When tetragonal HfV$_{2}$H$_{4}$ [No. 88] (+1% (100) biaxial strain) is calculated with MACE-MPA-0 (machine-learned potential), the elastic strain energy is 1.337 meV atom⁻¹ and the ⟨σ$_{∥}$⟩ (tension positive) is 2.555 GPa.

We ran PBE+D3(BJ) on trigonal TiSn$_{2}$SSe$_{5}$ [No. 156] (uniaxially strained by +3% along [11$\bar{2}$0], zero transverse strain) and found that its elastic strain energy is 5.733 meV atom⁻¹ and its uniaxial stress (+ tensile, − compressive) is 2.927 GPa.

We ran WC on monoclinic ordered Ga$_{0.6}$In$_{0.2}$Al$_{0.2}$N [No. 8] (remark: doubtful: it includes the strain energy of another functional's geometry) and found that its ΔE$_{f}$ is -0.3 eV/atom.

When ceria (cerium dioxide) (applied [110]–[001] shear of +3%) is calculated with PBE, the nearest-neighbor distance averaged over all atoms is 2.335 Å, the shortest Ce nearest-neighbour distance is 2.335 Å and the maximum distance from Ce to its first-shell neighbors is 2.397 Å.

When GaAlO3 [Cm] (+2% biaxial strain in the (001) plane) is calculated with PBEsol, the m$_{e}$* is 0.30 mₑ.

We ran r2SCAN on monoclinic ordered In$_{0.75}$Al$_{0.25}$Sb [No. 8] (Cm ordering, 33% unlike pairs) and found that its ΔE$_{f}$ is -0.2 eV/atom.

When wurtzite cadmium oxide is calculated with PBE, the atomic volume is 17 A^3/atom. Experiment gives CdO (Fm-3m) a volume of 12.94 Å³/atom (diffraction).

When cubic nickel indium sulfide (NiIn$_{2}$S$_{4}$) [No. 227] is calculated with PBE, the magnetization M is 0.2 μB/atom.

When monoclinic titanium orthosilicate (TiSiO$_{4}$) [No. 12] (uniaxial [010] strain of +3%) is calculated with r2SCAN, the m$_{e}$* is 1.35 mₑ.

When tetragonal Ba$_{3}$ZrSn$_{2}$O$_{9}$ [No. 123] is calculated with r2SCAN, the bulk modulus is 160 GPa.

When monoclinic Nb$_{3}$Co$_{3}$SnGeSi$_{2}$ [No. 6] (uniaxially strained by +2% along [100], zero transverse strain) is calculated with PBEsol, the DOS near E$_{F}$ (about ±0.2 eV) is 0.899 states/eV per atom, the elastic strain energy is 4.209 meV atom⁻¹ and the uniaxial stress (+ tensile, − compressive) is 3.953 GPa.

We ran LDA on cubic Li$_{2}$AgIn [No. 216] and found that its atomic volume is 16 A^3/atom. When Li2AgIn (F-43m) is measured, the volume is 17.74 Å³/atom (diffraction).